{"compound": "CaTaN2", "space_group": "Fd-3m", "method": "PBEsol", "formation energy [eV per atom]": -1.4, "observed": "CaTaN2 (R-3m): formation enthalpy -643.7 kJ/mol (powder, high-temperature oxide melt drop solution calorimetry)"}